Computed values

| Crystal | Space group | System | measured | Functional | Remark | Result |
|---|---|---|---|---|---|---|
| BN | - | 2D form, biaxial strain ε$_∥$ = +0.8% | - | GGA-PBEsol | - | calculated smallest direct gap 4.585 eV |
| rhombohedral aluminum indium gallium oxide AlIn$_2$GaO$_6$ | R3 | (0001)-plane biaxial strain: -4.5%, cell clamped out of plane | - | GGA-PBE | - | mean distance to the nearest neighbour 1.930 Å; shortest distance from In to its first shell of neighbours 2.035 Å; longest distance from In to its first shell of neighbours 2.242 Å |
| VPt2Se4Te2 | P-3m1 | +1% biaxial strain in the (0001) plane | - | PBE+D3(BJ) | - | density of states within about 0.2 eV of the Fermi level 0.516 states/eV per atom; spin polarisation near the Fermi level 68.69 %; largest spin moment on one atom 1.683 μB; energy relative to the unstrained cell 1.852 meV/atom; mean in-plane stress, positive in tension 1.359 GPa |
| hexagonal AlAsBN | P$\bar{6}$m2 | - | - | PBE+D3 | - | volume 16.6 Å³ per atom |
| tetragonal yttrium indium nitride YIn$_4$N$_5$ | I4/m | - | - | r2SCAN meta-GGA | - | hole mass (harmonic mean over directions) 0.571 m_e |
| rhombohedral Pb$_2$Pt$_3$STe | R3m | - | - | PET-OMAD-S (machine-learned potential) | doubtful: it relaxed to a cell whose proportions differ from the given one's by over 8% | shear modulus (Hill average) 9.72 GPa; Young's modulus (Hill average) 27.72 GPa; elastic constant C11 65.79 GPa; elastic constant C12 58.29 GPa; elastic constant C13 57.35 GPa; elastic constant C33 87.27 GPa |
| orthorhombic strontium calcium hafnium oxide SrCaHf$_2$O$_6$ | Cmmm | - | - | HSE06 hybrid DFT | - | calculated band gap 5.30 eV |
| WTi3S3Se5 | Pm | +0.75% biaxial strain in the (001) plane | - | PBE+D3(BJ) | - | lattice constant a 5.871 Å; lattice constant b 3.361 Å; lattice constant c 12.09 Å; density 5.697 g/cm³; mean distance to the nearest neighbour 2.463 Å; shortest distance from S to its first shell of neighbours 2.399 Å |
| tetragonal cadmium lead arsenide CdPbAs$_2$ | P$\bar{4}$m2 | under an applied pressure of 4 GPa | - | GGA-PBE | - | change in volume -7.588 % |
| hexagonal indium arsenide InAs | P6$_3$mc | lattice parameters set to InSb values | unstrained InAs (F-43m): shear modulus 28 GPa, Young's modulus 74 GPa | SevenNet-l3i5 (machine-learned potential) | - | shear modulus (Hill average) 18.32 GPa; Young's modulus (Hill average) 37.78 GPa; elastic constant C11 39.24 GPa; elastic constant C12 2.82 GPa; elastic constant C13 -0.76 GPa; elastic constant C33 39.86 GPa |
| tetragonal Fe-Pd-Ni compound Fe$_2$PdNi | P4/mmm | (001) in-plane biaxial strain of +1.5% | - | GGA-PBEsol | - | calculated band gap 0.00 eV |
| trigonal ordered Mg$_{0.5}$Zn$_{0.5}$O | P3m1 | under an applied pressure of 10 GPa | Mg0.5Zn0.5O (alloy): band gap 4.5 eV (film, metastable solid solution) | LAK | - | calculated band gap 2.33 eV |
| rhombohedral Gd-Y compound GdY | R$\bar{3}$m | - | - | PET-OMat-S (machine-learned potential) | not the ground state | bulk modulus 34 GPa |
| rhombohedral BBe$_2$CsF$_2$O$_3$ | R32 | - | optical gap 8.23 eV (UV absorption edge) | HSE06@PBE | - | calculated band gap 7.65 eV |
| tetragonal lanthanum scandium aluminum oxide La$_2$ScAlO$_6$ | P4/mmm | under an applied pressure of 1.5 GPa | - | MACE-MPA-0 (machine-learned potential) | - | volume 12.2 Å³ per atom |
| hexagonal barium calcium zinc germanide BaCaZn$_2$Ge$_2$ | P$\bar{6}$m2 | - | - | MACE-MPA-0 (machine-learned potential) | without LO-TO splitting | highest zone-center phonon 184 cm⁻¹ |